crystal  space group  method  volume [Å³/atom]  experiment
stannite Cu2CdSnS4  I-42m  r2SCAN  21.2  -
Cs2K  I4/mmm  r2SCAN+rVV10  102.7  -
Ag2CdSiO4  I-4  HSE06  13.5  -
Zr2NiAl3  R-3m  r2SCAN  16.6  -
HgSO4  Pmn21  r2SCAN+D4  12.7  volume 12.59 Å³/atom (diffraction)
Ca3HgO4  Pmmn  r2SCAN  16.4  -
ZrSnO4  P2/c  HSE06+D3  11.9  -
AgCd2AlSe4  Pmn21  r2SCAN  26.7  -
Tb3GaO6  Cmc21  r2SCANh  13.4  volume 13.64 Å³/atom (diffraction)
AgCuInGaTe4  I-4  r2SCAN  30.5  -
CdNbO3Cl  Pnma  r2SCAN+rVV10  16.4  -
CdSc2Se4  Fd-3m  r2SCAN+rVV10  25.3  -